Simulation summary

When WSe2 (2H, P63/mmc) is measured, the band gap is 1.2 eV. When tungsten diselenide in P-6m2 is calculated with DD-RSH-CAM, the calculated band gap is 1.62 eV.

We ran SevenNet-l3i5+D3(BJ) (machine-learned potential) on ScAgSe2 in C2/m and found that its volume is 22.6 Å³ per atom.

When Mg3NbN3 in Cmcm is calculated with PET-OMat-S (machine-learned potential), the shear modulus (Hill average) is 49.50 GPa, the Young's modulus (Hill average) is 128.5 GPa, the Poisson's ratio (Hill average) is 0.298, the longitudinal speed of sound in a polycrystal is 6.806 km/s, the transverse speed of sound in a polycrystal is 3.652 km/s and the elastic Debye temperature is 512.6 K.

When MnFe6 in C2/m (+2% strain applied along the [010] axis) is calculated with MEAM (force field) (remark: not the ground state), the energy relative to the unstrained cell is 1.586 meV/atom and the uniaxial stress, positive in tension is 1.934 GPa.

When BaFeRhO6 in P312 (under 3 GPa pressure) is calculated with BLYP (remark: doubtful), the magnetic moment is 0.11 μB per atom.

When cesium tetrafluoromanganate(II) in I4/mmm is calculated with PBEsol (remark: not the ground state), the elastic constant C33 is 54.07 GPa, the elastic constant C44 is 9.23 GPa, the largest spin moment on one atom is 4.308 μB, the Poisson's ratio (Hill average) is 0.321, the longitudinal speed of sound in a polycrystal is 3.344 km/s and the transverse speed of sound in a polycrystal is 1.717 km/s.

When InGe2Te3 in Immm (ε_biax = -1.5% in the (001) plane) is calculated with LDA, the density of states within about 0.2 eV of the Fermi level is 0.279 states/eV per atom.

We ran PET-OMAD-S (machine-learned potential) on GeSn3TeSe3 in Amm2 and found that its volume is 26.4 Å³ per atom.